ordered HfSe0.75S1.25 (#8), nanosheet, 1 layer | DFT (LDA) | EA 5.38 eV
Ga4AlPAs4 (#44) | DFT-r2SCAN | heat of formation -0.51 eV atom⁻¹
AgFeAs (P4/nmm), (001) surface, 12.0 Å film | DFT-PBEsol (remark: doubtful) | vacuum work function 3.65 eV
ordered Ta0.25Nb0.75C (#25), titanium at the tantalum position, 1 in 4 | DFT-r2SCAN | density of states within about 0.4 eV of the Fermi energy 0.231 states/eV per atom
Ga6TeSe5 (#8), neutral missing gallium atom (site 6 of 6), 36-atom cell | PBE+D3(BJ) | mean outward displacement of first-shell atoms from the defect site -0.341 Å | displacement d_max of the most displaced host atom 1.185 Å
ordered NiGe0.5Si0.5 (#26) | DFT-PBEsol | length of lattice vector a 3.376 Å | unit-cell edge length b 5.646 Å | c-axis length 5.226 Å | mass density 7.272 g cm⁻³ | average nearest-neighbor distance 2.291 Å | minimum nearest-neighbour distance 2.266 Å
Cs4HfZrI12 (#166), neutral missing iodine atom (next to 1 Hf), 36-atom cell, from the pure elements | PET-OMat-S (machine-learned potential) | formation enthalpy 1.98 eV
PdS2 (palladium disulfide) (#61), (100) surface, 8.3 Å film | WC | vacuum work function 5.25 eV
ZnSeO4 (zinc selenate) (#13), (001) surface, 7.2 Å film | HSE06@PBE (remark: doubtful: the cells may differ in a second way, such as a distortion that only some of them made, so their differences needn't come from the stated change) | calculated energy gap 3.94 eV
SnSb2S2Te2, neutral sulfur-on-tellurium antisite (next to 3 Sb) in a sheet, under -0.5% of biaxial strain in its plane, 28-atom cell | DFT-PBEsol (remark: doubtful) | ionization energy 4.66 eV
antifluorite sodium selenide(110) surface, 4.8 Å film | DFT (LDA) | ionization energy 4.63 eV
MgSn2Br6 (P-31m), (10-10) surface, 12.3 Å film | DFT-PBEsol | EA 3.97 eV
chalcopyrite-type LiPN2(110) surface, 4.8 Å film | DFT-PBE | specific surface energy 1.80 J/m²
Ruddlesden-Popper barium orthoplumbate(001) surface, 6.6 Å film | DFT-PBEsol | ionization energy 3.78 eV
TaVO5(010) surface (#11), 7.4 Å film | DFT-PBEsol | EA 4.97 eV
InTe (Fm-3m), (110) surface, 4.4 Å film | DFT (LDA) (remark: doubtful) | density of states within about 0.2 eV of the Fermi energy 0.472 states/eV per atom
NiAs-type chromium monotelluride(11-20) surface (#194), 8.1 Å film | DFT-HSE06 | magnetic moment 2.00 Bohr magnetons per atom
NbMoN2 (P-3m1), W substituting for Mo, 1 in 8 | DFT-PBE (remark: doubtful: it includes the strain energy of another functional's geometry) | substitution energy 0.45 eV
Nb2Mo3 (C2/m) | DFT-r2SCAN | V/N 16.5 Å3/atom
InGaScAlO6 (#146) | SevenNet-l3i5 (machine-learned potential) | B_0 184 GPa
monoclinic gallia(100) surface, 18.2 Å film | DFT-PBE | calculated direct band gap 2.028 eV [expt.: bulk Ga2O3 (β, C2/m): smallest direct gap 4.9 eV (ARPES)]
Cu2Al3 (R-3m), (10-11) surface, 4.9 Å film | r²SCAN+D3(BJ) | vacuum work function 4.28 eV
rock-salt scandium mononitride | PET-OMat-S (machine-learned potential) | V/N 11.5 Å3/atom [expt.: volume 11.46 Å³/atom (diffraction)]
ordered LiCl0.8Br0.2 (#139), neutral bromine-on-chlorine antisite (site 2 of 2), 50-atom cell, from the pure elements | DFT-PBE (remark: doubtful: it includes the strain energy of another functional's geometry) | formation enthalpy 0.59 eV
α-lithium metaaluminate(11-20) surface, 7.0 Å film | DFT-PBE | ionization energy 5.67 eV
MnB2 (manganese diboride) (#191), neutral interstitial hydrogen atom, 24-atom cell | DFT-PBEsol | displacement d_max of the most displaced host atom 0.076 Å
HfMoN2 (#187) | DFT-PBE | length of lattice vector a 3.005 Å | c-axis length 5.561 Å | mass density 11.55 g cm⁻³ | average nearest-neighbor distance 2.203 Å | minimum nearest-neighbour distance 2.182 Å
rhombohedral germanium monotelluride(11-20) surface, 4.2 Å film | DFT-PBEsol | ionization energy 4.45 eV
PbCl2 (lead dichloride) (#225), (110) surface, 7.3 Å film | MACE-MPA-0 (machine-learned potential) | specific surface energy 0.19 J/m²
In2Ga2PAs3(11-20) surface (#160), 10.2 Å film | DFT (LDA) | specific surface energy 0.65 J/m²
SiO2 (silicon dioxide) (#20), (110) surface, 4.3 Å film | non-SCC DFTB (tight binding) | specific surface energy 0.71 J/m² [expt.: SiO2 (phase not stated): mean surface energy 0.287 J/m² (surface free energy in vacuo)]
Pd (palladium), (111) surface, 6.7 Å film | MACE-MPA-0 (machine-learned potential) | specific surface energy 1.33 J/m² [expt.: Pd (fcc, Fm-3m): mean surface energy 2.1 J/m²]